At the GW (G0W0 from r²SCAN) level, Li$_3$Sc(BO$_3$)$_2$ (P$\bar{3}$) shows a theoretical VBM–CBM gap of 8.5 eV. According to HSE06 hybrid DFT, TiGeO$_4$ (Cmmm) has a theoretical VBM–CBM gap of 2.9 eV. At the r2SCAN meta-GGA level, ZrVAs (I4/mmm) shows a theoretical VBM–CBM gap of 0.0 eV. At the HSE06 hybrid DFT level, KSbTe$_2$ (Fdd2) shows a theoretical VBM–CBM gap of 1.4 eV. At the r²SCAN+U level, manganic fluoride (C2/c) shows a theoretical VBM–CBM gap of 0.7 eV. At the HSE06 hybrid DFT level, ordered Ta$_{0.5}$Nb$_{0.5}$O$_2$Cl (P2$_1$/m) shows a theoretical VBM–CBM gap of 3.2 eV. According to r²SCAN+rVV10, Cs$_2$TaO$_3$F (I4mm) has a theoretical VBM–CBM gap of 2.7 eV. At the HSE06+D3 level, CuScSe$_2$ (P3m1) shows a theoretical VBM–CBM gap of 1.5 eV. At the r²SCAN+rVV10 level, Mg2ScTaO6 (R-3) shows a theoretical VBM–CBM gap of 5.0 eV. At the DD-RSH-CAM with spin-orbit coupling level, Ba2Sr2Ti3GeO12 (R-3m) shows a theoretical VBM–CBM gap of 4.8 eV. In the lab, TlBr (Pm-3m) shows a band gap of 2.63 eV (single crystal, luminescence excitation spectra). At the HSE06 hybrid DFT level, thallium monobromide (P6$_3$/mmc) shows a theoretical VBM–CBM gap of 2.5 eV. At the DFT (PBEsol) level, LiGa$_2$ (Imma) shows a theoretical VBM–CBM gap of 0.0 eV. According to r²SCAN+rVV10, YBiNb$_2$O$_8$ (C2) has a theoretical VBM–CBM gap of 3.2 eV. According to G0W0 with spin-orbit coupling, barium hydride iodide (P4/nmm) has a theoretical VBM–CBM gap of 4.5 eV. At the r2SCAN meta-GGA level, ZrTi$_2$H$_3$ (R$\bar{3}$m) shows a theoretical VBM–CBM gap of 0.0 eV. Experiment gives HgGa2Se4 (I-4) a band gap of 1.95 eV (300 K, unpolarized, optical absorption). According to DD-r²SCANH with spin-orbit coupling, defect chalcopyrite mercury selenogallate (I$\bar{4}$) has a theoretical VBM–CBM gap of 2.0 eV.